{"compound": "Cu1 Mg1 Se2", "space_group": "P3m1, trigonal", "method": "PET-MAD-S 1.6 (machine-learned potential)", "elastic stiffness constant C44 [GPa]": 12.08, "νH": 0.374, "longitudinal sound speed in the polycrystalline material [km/s]": 4.080, "polycrystalline transverse sound velocity [km/s]": 1.829, "elastic-constant Debye temperature TD [K]": 215.0}
{"compound": "rhombohedral Sb2Se3", "space_group": "R-3m", "method": "SevenNet-l3i5+D3(BJ) (machine-learned potential)", "elastic stiffness constant C44 [GPa]": 31.30}
{"compound": "Na4LiH5", "space_group": "I4/mmm", "method": "PET-MAD-S 1.6 (machine-learned potential)", "elastic stiffness constant C44 [GPa]": 25.01}
{"compound": "half-Heusler TaFeSb", "space_group": "F-43m, cubic", "method": "GGA-PBEsol", "elastic stiffness constant C44 [GPa]": 83.42, "νH": 0.284, "longitudinal sound speed in the polycrystalline material [km/s]": 5.256, "polycrystalline transverse sound velocity [km/s]": 2.887, "elastic-constant Debye temperature TD [K]": 372.5}
{"compound": "Bi1 Ge2 Nb2 Sb1", "space_group": "P4mm, tetragonal", "method": "PET-MAD-S 1.6 (machine-learned potential)", "elastic stiffness constant C44 [GPa]": 91.54, "νH": 0.209, "longitudinal sound speed in the polycrystalline material [km/s]": 4.816, "polycrystalline transverse sound velocity [km/s]": 2.920, "elastic-constant Debye temperature TD [K]": 355.3}
{"compound": "Ba2 O9 Pb1 Zr3", "space_group": "P4/mmm, tetragonal", "method": "MACE-MPA-0 (machine-learned potential)", "elastic stiffness constant C44 [GPa]": 67.33, "νH": 0.280, "longitudinal sound speed in the polycrystalline material [km/s]": 6.312, "polycrystalline transverse sound velocity [km/s]": 3.490, "elastic-constant Debye temperature TD [K]": 466.7}
{"compound": "Al1 N2 Y1", "space_group": "P4/mmm, tetragonal", "method": "PET-MAD-S 1.6 (machine-learned potential)", "elastic stiffness constant C44 [GPa]": 146.4, "νH": 0.185, "longitudinal sound speed in the polycrystalline material [km/s]": 8.532, "polycrystalline transverse sound velocity [km/s]": 5.303, "elastic-constant Debye temperature TD [K]": 759.0}
{"compound": "Fe1 Ni6 Pd1", "space_group": "P4/mmm, tetragonal", "method": "PET-OMat-S (machine-learned potential)", "elastic stiffness constant C44 [GPa]": 117.5, "νH": 0.300, "longitudinal sound speed in the polycrystalline material [km/s]": 5.700, "polycrystalline transverse sound velocity [km/s]": 3.049, "elastic-constant Debye temperature TD [K]": 449.2}
{"compound": "TaRuCoAl", "space_group": "P4mm", "method": "MACE-MPA-0 (machine-learned potential)", "elastic stiffness constant C44 [GPa]": 94.70, "νH": 0.311, "longitudinal sound speed in the polycrystalline material [km/s]": 5.671, "polycrystalline transverse sound velocity [km/s]": 2.971, "elastic-constant Debye temperature TD [K]": 410.6}
{"compound": "Al3NPAs", "space_group": "P3m1", "method": "PET-OMat-S (machine-learned potential)", "elastic stiffness constant C44 [GPa]": 37.31}
{"compound": "wurtzite InSb", "space_group": "P63mc", "method": "GGA-PBEsol", "remark": "doubtful", "elastic stiffness constant C44 [GPa]": 16.23, "νH": 0.300, "Vickers hardness predicted by an empirical model [GPa]": 2.985, "longitudinal sound speed in the polycrystalline material [km/s]": 3.492, "polycrystalline transverse sound velocity [km/s]": 1.867, "elastic-constant Debye temperature TD [K]": 190.5, "experiment": "InSb (F-43m): Poisson's ratio = 0.298 (isotropic average of measured elastic constants), longitudinal speed of sound = 3.66 km/s (298 K), transverse speed of sound = 1.91 km/s (293 K), Debye temperature = 202 K; InSb (zincblende, F-43m): Knoop hardness = 223 kgf/mm² (300 K)"}
{"compound": "Ge1 Se4 Sr3", "space_group": "Pm-3m, cubic", "method": "revPBE", "elastic stiffness constant C44 [GPa]": 19.00, "νH": 0.240, "longitudinal sound speed in the polycrystalline material [km/s]": 4.052, "polycrystalline transverse sound velocity [km/s]": 2.369, "elastic-constant Debye temperature TD [K]": 250.6}